{"compound": "tantalum nitride", "space_group": "P-62m", "method": "r2SCAN meta-GGA", "volume [Å³/atom]": 11.4, "expt.": "volume = 11.34 Å³/atom (diffraction)"}
{"compound": "InGeO", "space_group": "R-3m", "method": "r2SCAN meta-GGA", "volume [Å³/atom]": 20.9}
{"compound": "GaRu3Mn3Ge", "space_group": "P-6m2", "method": "r2SCAN meta-GGA", "volume [Å³/atom]": 14.0}
{"compound": "Cu2Se", "space_group": "C2/m", "method": "r2SCAN+rVV10", "volume [Å³/atom]": 16.4, "expt.": "Cu2Se (F-43m): volume = 16.60 Å³/atom (diffraction)"}